Ca2Co12P7 (P-6): theory against experiment

Volume: lab: 12.17 Å³/atom (diffraction) | calculated: r2SCAN 11.81 Å³/atom